Calculated properties

The neutral V_Pd defect (site 8 of 8) in Pd₄Au₂Ag (P1, no. 1) (28-atom cell, from the pure elements) was studied in PET-OMAD-S (machine-learned potential), where its E_f equals 1.37 eV. The (101) face of indium monotelluride (InTe) (I4/mcm, no. 140) (8.1 Å film) was studied in HSE, where its calculated lowest direct bandgap equals 0.979 eV. In experiments on bulk InTe (I4/mcm), the band gap is 0.22 eV (polycrystal, optical absorption). Within HSE, the (112̄0) face of KLi₂AsBr₆ (R3̄, no. 148) (6.7 Å film) is found to have a calculated lowest direct bandgap of 3.819 eV. Sr₆TiO₈ (Fm3̄m, no. 225) was studied in HSEsol, where its calculated energy gap equals 4.60 eV. Within r²SCAN-L, the As_P defect in Ta₄CoP (I422, no. 97) (1 in 4) (remark: doubtful: it includes the strain energy of another functional's geometry) is found to have an energy of substitution of 1.16 eV. Rh₂Sn₃ (P6₃/mmc, no. 194) was studied in r²SCAN+D3(BJ)-ATM, where its near-Fermi-level density of states (DOS, window half-width ≈ 0.2 eV) equals 0.351 states/eV per atom. H₂VO₃ (C2/c, no. 15) was studied in r²SCANh (remark: doubtful), where its calculated largest gap near EF equals 2.338 eV. A (010) film of Au5Cu (about 8 Å thick ({11-20} on the underlying hexagonal axes)) was studied in vdW-DF-cx, where its E_vac − EF equals 4.82 eV. Within HSE, the I_Te defect in Y₃SnTe₂ (Immm, no. 71) (25% I) is found to have a near-Fermi-level density of states (DOS, window half-width ≈ 0.4 eV) of 0.378 states/eV per atom. Within OFR2, the Si_In defect (site 1 of 2) in indium antimonide-IV (Cmcm, no. 63) (1 in 12) (remark: doubtful: it includes the strain energy of another functional's geometry) is found to have an energy of substitution of 0.85 eV. Within r²SCAN, Se substituting for P (next to 1 Al and 3 In) in InAl3P2As2 (R3m) (1 in 8) is found to have a lattice constant a of 4.028 Å, a unit-cell parameter c of 39.43 Å, a mean distance between the dopant and its 4 nearest neighbours of 2.627 Å and a change in cell volume per atom of 0.559 %. The (112̄0) face of MgIr₂Sn₂ (P3̄m1, no. 164) (8.9 Å film) was studied in TM, where its near-Fermi-level density of states (DOS, window half-width ≈ 0.2 eV) equals 0.548 states/eV per atom. The (100) face of Nb₂WMo₈ (C2/m, no. 12) (7.8 Å film) was studied in r²SCAN+SOC, where its near-Fermi-level density of states (DOS, window half-width ≈ 0.2 eV) equals 0.896 states/eV per atom. Ta₂NbV₃Ge₄ (Amm2, no. 38) was studied in r²SCAN, where its volumetric mass density equals 9.753 g/cc, its mean nearest-neighbor separation equals 2.539 Å, its lattice constant a equals 3.359 Å, its unit cell dimension b equals 9.478 Å, its unit-cell parameter c equals 9.606 Å and its avg. distance from Nb to its 6 NNs equals 2.669 Å. SrInClBr2 (P21/m) was studied in PET-OMAD-S (machine-learned potential), where its K0 equals 15 GPa. The (110) face of Ta₃MoSi₂ (Fmm2, no. 42) (8.7 Å film) was studied in vdW-DF3-opt2, where its near-Fermi-level density of states (DOS, window half-width ≈ 0.2 eV) equals 0.722 states/eV per atom. Within GGA-PBEsol, the S_N defect (6-fold site) in Sr₂BN₂F (Pnma, no. 62) (1 in 16) is found to have a net spin magnetization integrated over the cell of 1 μ_B and a largest local spin magnetic moment μ_spin of 0.085 μ_B. The neutral Hᵢ defect in Mg₈Rh₂Au (P1̄, no. 2) (33-atom cell, from the pure elements) was studied in PET-OMat-S (machine-learned potential), where its E_f equals -0.21 eV. The neutral V_Ge defect in BaPdGe₂ (R3̄m, no. 166) (52-atom cell, from the pure elements) was studied in GGA-PBEsol, where its E_f equals 1.45 eV. Within PET-OMat-S (machine-learned potential), the (010) face of Fe₄Co₄PtNi (Amm2, no. 38) (7.2 Å film) is found to have an E_surf of 2.36 J m-2. The (001) face of Pd₅Ag₂ (C2/c, no. 15) (3.6 Å film) was studied in GGA-PBEsol, where its E_vac − EF equals 4.76 eV. Within GGA-PBEsol, La₂AgSi₂ (P4/mbm, no. 127) is found to have a near-Fermi-level density of states (DOS, window half-width ≈ 0.4 eV) of 0.624 states/eV per atom. The neutral Rh_Al defect (8-fold site) in Rh₃NiAl₄ (P4/mmm, no. 123) (32-atom cell) was studied in GGA-PBEsol, where its near-Fermi-level density of states (DOS, window half-width ≈ 0.4 eV) equals 0.470 states/eV per atom. The (001) surface of Ca4FeO5 (I4/m) (9.4 Å film) was studied in HISS (remark: doubtful: this k-mesh is coarse for a metal), where its CBM depth below vacuum equals 0.85 eV. Within PET-OMAD-S (machine-learned potential), BaSiGe (P2₁3, no. 198) is found to have a mixing energy relative to BaSi₂ and BaGe₂ in the P4332 structure of 7.682 meV/atom. Within r²SCAN+rVV10, Ca substituting for La in LaSbP2 (Cm) (1 in 9) is found to have a calculated ε(lowest unoccupied) − ε(highest occupied) of 0.000 eV. A neutral Al vacancy (4-fold site) in LaGaAl3 (I4mm) (45-atom cell) was studied in OFR2, where its near-Fermi-level density of states (DOS, window half-width ≈ 0.4 eV) equals 0.467 states/eV per atom. Within MACE-MPA-0 (machine-learned potential), the (101) face of Sc₂HfRu₃ (P4/mmm, no. 123) (6.0 Å film) is found to have an E_surf of 2.27 J m-2. The Ga_Zn defect (site 2 of 3) in La₂Zn₄Al₃Si (C222, no. 21) (1 in 12) was studied in r²SCAN, where its lattice constant a equals 6.075 Å, its unit cell dimension b equals 6.106 Å, its unit-cell parameter c equals 10.57 Å, its mean distance between the dopant and its 4 nearest neighbours equals 2.592 Å and its change in cell volume per atom equals 0.162 %. Within r²SCAN, the (110) face of Cs₂RbScF₆ (Fm3̄m, no. 225) (13.2 Å film) is found to have a CBM depth below vacuum of 0.98 eV. The Bi_Sb defect in AuInSb (F4̄3m, no. 216) (1 in 8) was studied in r²SCAN, where its near-Fermi-level density of states (DOS, window half-width ≈ 0.4 eV) equals 0.501 states/eV per atom. The In_Zn defect in Nb₃Ir₄Zn (P4/mmm, no. 123) (1 in 4) was studied in r²SCAN+SOC, where its near-Fermi-level density of states (DOS, window half-width ≈ 0.4 eV) equals 0.765 states/eV per atom.